First-principles data

According to r2SCAN meta-GGA, ZnAuPtNi [P4/mmm] (superlattice period 1 + 1) has a magnetic moment per atom of 0.16 μ_B/atom.
At the HSE06+D3 level, ZrCl2Br2 [P2/c] shows a unit-cell parameter a of 6.527 Å, a lattice constant c of 6.285 Å, a density ρ of 3.292 g/cm³, a mean NN distance of 2.479 Å, a conventional unit-cell parameter β of 104.1 degrees and an average distance d_avg from Zr to the 6 nearest atoms of 2.544 Å.
At the evGW0@r²SCAN level, Na2SiO3 [Cmc21] shows a calculated E_gap of 7.23 eV.
At the optPBE-vdW level, ZrNi2Si2 [I4/mmm] shows a density of electronic states g(E) within roughly 0.4 eV on either side of the Fermi level of 0.614 states/eV per atom.
According to PET-MAD-S 1.6 (machine-learned potential), V2CSn MAX phase has an average volume per atom of 13.4 Å3/atom.
At the PET-OMat-S+D3(BJ) (machine-learned potential) level, Cd2HgMgSe4 [I-4] (superlattice period 1 + 1) shows an average volume per atom of 28.1 Å3/atom.
According to RPA@r²SCAN, Nb2SiB [P63/mmc] has a ΔEf of -0.56 eV atom⁻¹.
At the HSE03 level, Ru2Al3 [I4/mmm] shows an average volume per atom of 13.4 Å3/atom.
According to DFT (PBEsol), SrMgPd2Si2 [P-3m1] has an average volume per atom of 19.0 Å3/atom.
According to DFT (PBEsol), CdAlFe6 [Pm-3] (superlattice period 1 + 1) has an average volume per atom of 12.4 Å3/atom.
At the DFT-LDA level, NbPd3 [Pmmn] (remark: doubtful: it includes the strain energy of another functional's geometry) shows a ΔEf of -0.46 eV atom⁻¹.
At the MS1 level, Ba2Sr2SeSTe2 [Pmm2] (1 + 1 superlattice) (remark: doubtful) shows a CBM effective mass of 0.41 m0.
At the r2SCAN meta-GGA level, Ga2Y [C2/m] shows an average volume per atom of 21.4 Å3/atom. In experiments on Ga2Y (P6/mmm), the volume is 21.05 Å³/atom (diffraction).
According to DFT-LDA, Ni2YGe2 [P4/nmm] (remark: doubtful: it includes the strain energy of another functional's geometry) has a ΔEf of -0.70 eV atom⁻¹.
At the DFT (PBEsol) level, AlCuCoRu [P4mm] shows a ΔEf of -0.07 eV atom⁻¹.
At the HSE06 hybrid DFT level, Zn2SiGeP4 [Pm] (superlattice period 1 + 1) (remark: doubtful: it includes the strain energy of another functional's geometry) shows a ΔEf of -0.20 eV atom⁻¹.